PBEsol run on InGa3PSbAs2 (No. 25) finished: cell volume per atom = 24.7 Å3/atom
MACE-MPA-0 (machine-learned potential) run on Zn2Co2N (No. 123) finished: cell volume per atom = 11.2 Å3/atom
MACE-MPA-0 (machine-learned potential) run on AlInGa2Sb3As (No. 8) finished: ΔEf = -0.19 eV per atom
rev-vdW-DF2 run on kotulskite (PdTe), (0001) biaxial strain, ε∥ = +1%, ε⊥ = 0 finished: calculated bandgap energy = 0.00 eV [lab value: unstrained PdTe (P63/mmc): band gap 0 eV (a metal, no gap)]
PET-OMat-S (machine-learned potential) run on SrMgAgSi2 (I-4m2) finished: C44 = 51.58 GPa, Poisson's ratio (Voigt–Reuss–Hill average) = 0.201, polycrystalline longitudinal sound velocity = 5.218 km s⁻¹, transverse sound velocity vt of the polycrystalline aggregate = 3.191 km s⁻¹, θD from the mean sound velocity = 378.6 K
PET-MAD-S 1.6 (machine-learned potential) run on Cd4MgS4Te (No. 119) finished: ΔEf = -0.93 eV per atom
AM05 run on Mn2InC2 (No. 65) (remark: not the ground state; doubtful: it includes the strain energy of another functional's geometry) finished: ΔEf = 0.59 eV per atom
PBEsol run on Fr2NaInF6 (No. 225) finished: cell volume per atom = 18.1 Å3/atom